First-principles data

compound; symmetry; case; functional; remark; result; experiment
Pb3Hf2SnO9; Cm; -; SCAN; -; calculated band gap 3.37 eV; -
ordered In0.5Ga0.5S; Pmn21; on the lattice of InGaSe2; PBEsol; without LO-TO splitting; highest zone-center phonon frequency 332 cm⁻¹; -
TiSi; Cmmm; -1.6% uniaxial strain along [001]; PET-MAD-S 1.6 (machine-learned potential); -; lowest optical phonon at the zone centre (negative if imaginary) 154.2 cm⁻¹; -
Bi2OSCl2; P-4m2; -; PBEsol; -; lowest optical phonon at the zone centre (negative if imaginary) -82.66 cm⁻¹; -
Mn6InSb; P-6m2; spins alternating (0001) planes; LDA; -; "density of states within about 0.2 eV of the Fermi level 0.813 states/eV per atom; spin polarisation near the Fermi level -18.14 %; largest spin moment on one atom 1.901 μB"; -
β-tridymite silicon dioxide; -; -1.2% biaxial strain in the (0001) plane; PET-OMat-S+D3(BJ) (machine-learned potential); -; "energy relative to the unstrained cell 4.329 meV/atom; mean in-plane stress, positive in tension -3.396 GPa"; -
I-AuBr; I41/amd; -1.5% biaxial strain in the (001) plane; PBE+D3(BJ); doubtful; "lattice constant c 9.248 Å; mean distance to the nearest neighbour 2.455 Å; shortest distance from Au to its first shell of neighbours 2.455 Å; longest distance from Au to its first shell of neighbours 2.455 Å"; unstrained AuBr (I41/amd): a = 6.94, c = 9.252 Å (diffraction)
AlFeLa2O6; P4/mmm; -; r2SCAN; doubtful; largest spin moment on one atom 3.716 μB; -
Al3Ta3N8; P-6; -; r2SCAN; -; mean electron effective mass 0.84 electron masses; -
ordered AgGa0.5Al1.5; Pmmm; at 3 GPa; SCAN; -; calculated band gap 0.00 eV; -
cubic barium titanium oxide; Pm-3m; -1.5% biaxial strain in the (110) plane; PBE; -; volume 12.7 Å³ per atom; unstrained BaTiO3 (Pm-3m): volume = 12.87 Å³/atom (diffraction)
ZrNbSi2O8; I-4m2; -; PBEsol; -; volume 10.7 Å³ per atom; -
Ta2MoTiSi4; Pmm2; -; PBEsol; -; volume 15.1 Å³ per atom; -
InTlHg4Sr2; R-3m; -2.4% uniaxial strain along [0001]; PBEsol; -; mean transverse strain 0.862 %; -
In2Al2O3S3; R3; -; MACE-MPA-0 (machine-learned potential); -; lowest optical phonon at the zone centre (negative if imaginary) 36.65 cm⁻¹; -
In3SbP2; I-4m2; -1% biaxial strain in the (110) plane; LDA+SOC; without LO-TO splitting; highest zone-center phonon frequency 309 cm⁻¹; In3SbP2 (alloy, F-43m): highest zone-centre phonon = 295 cm⁻¹ (film, room-temperature Raman scattering)
NaLiNb2Se6; R3; -; PBE; -; volume 24.1 Å³ per atom; -
Cd3BeO4; I-42m; -; WC; doubtful; hole mass (harmonic mean over directions) 1.508 m_e; -
ordered Sc0.5In0.5N; R-3m; -; PET-OMat-S (machine-learned potential); -; elastic constant C44 74.33 GPa; -
BiLiPd2; Pm-3m; -; PBE; doubtful: it includes the strain energy of another functional's geometry; energy relative to the Fm-3m order 76.46 meV/atom; -
In3Sb2As; I-4m2; -; LDA; -; volume 31.1 Å³ per atom; -
AlBN2; Cm; +3% uniaxial strain along [010]; PBEsol; doubtful; hole mass (harmonic mean over directions) 1.256 m_e; -
PtSnSe4; -; free-standing 2D crystal, +2.4% uniaxial strain in its plane, at right angles to a shortest lattice vector; PW91; -; calculated smallest direct gap 1.193 eV; -
Al2CoTi; I4/mmm; -; r2SCAN+rVV10; -; net magnetic moment 0.37 μB per atom; -
willemite-II silicon nitride; -; +2% uniaxial strain along [111], other dimensions held; PBEsol; -; "energy relative to the unstrained cell 6.275 meV/atom; uniaxial stress, positive in tension 10.31 GPa"; -
Ba5Ni2V3O14; P-3m1; -; PBE+U; -; formation energy -2.69 eV per atom; -
ScBN2; Pmm2; -; HSE06; -; calculated band gap 1.15 eV; -
MgZn4O5; R3m; -; rigid-ion Morse (force field); -; "shear modulus (Hill average) 36.23 GPa; Young's modulus (Hill average) 100.3 GPa; elastic constant C11 216.3 GPa; elastic constant C12 118.0 GPa; elastic constant C13 100.4 GPa; elastic constant C33 233.7 GPa"; -
dhcp Pd; P63/mmc; -; r2SCAN; -; density of states within about 0.2 eV of the Fermi level 2.059 states/eV per atom; -
SnCa3Se4; Pmmm; -; PBEsol; -; volume 25.8 Å³ per atom; -
Ni3Pd; Fm-3m; -; PBEsol; -; "lattice constant a 5.718 Å; density 10.04 g/cm³; mean distance to the nearest neighbour 2.476 Å; shortest distance from Ni to its first shell of neighbours 2.476 Å; longest distance from Ni to its first shell of neighbours 2.476 Å"; -
MoVN2; R-3m; on the lattice of TaMoN2; PBE; -; "density of states within about 0.2 eV of the Fermi level 0.958 states/eV per atom; mean Fermi velocity 2.790 10⁵ m/s; spin polarisation near the Fermi level 46.82 %"; -